Q: What does r2SCAN shifted to the HSE06 gap+SOC give for zirconium pentatelluride (ZrTe₅) in Cm, No. 8?
A: The index of refraction for a-polarized light (589 nm) is 4.00, the nb(589 nm) is 3.62 and the n(589 nm, E ⊥ ab) is 3.68.

Task: estimate the r2SCAN shifted to the HSE06 gap result for Ba₃YAl₂O₈ in P2/c, No. 13.
Answer: nb(589 nm) 1.83, refractive index at 589 nm in a direction 11° from the a axis 1.90 and n (λ = 589 nm, E at 15° to c) 2.33

Task: estimate the r2SCAN+rVV10 shifted to the HSE06 gap result for Li2SrHfCl8 in P-1.
Answer: refractive index at 589 nm in a direction 47° from the b axis 1.73, n (λ = 589 nm, E at 26° to c) 1.76 and refractive index at 589 nm in a direction 34° from the a axis 1.78

Task: estimate the r2SCAN+U+rVV10 shifted to the HSE06 gap result for β-titanium trichloride.
Answer: ordinary-ray index of refraction at a wavelength of 589 nm 1.94 and nc(589 nm) 2.18
When TiCl3 (P63/mcm) is measured, the refractive index is 1.85 (at 700 nm, optical interference during film growth).

Task: estimate the r2SCAN+U shifted to the HSE06 gap result for BiTiWO6 in C2.
Answer: refractive index at 589 nm in a direction 18° from the a axis 2.37, nb(589 nm) 2.47 and n (λ = 589 nm, E at 19° to c) 2.50

Task: estimate the r2SCAN shifted to the HSE06 gap result for RbPbIF₂ in Cmcm, No. 63.
Answer: index of refraction for a-polarized light (589 nm) 1.96, nb(589 nm) 1.91 and nc(589 nm) 1.96

Task: estimate the r2SCAN shifted to the HSE06 gap result for Na₂Ti₂As₂O in I4/mmm, No. 139.
Answer: ordinary-ray index of refraction at a wavelength of 589 nm 2.75 and nc(589 nm) 2.99

Task: estimate the r2SCAN+rVV10 shifted to the HSE06 gap result for HgGaAlSe4 in I-4.
Answer: ordinary-ray index of refraction at a wavelength of 589 nm 2.91 and nc(589 nm) 2.82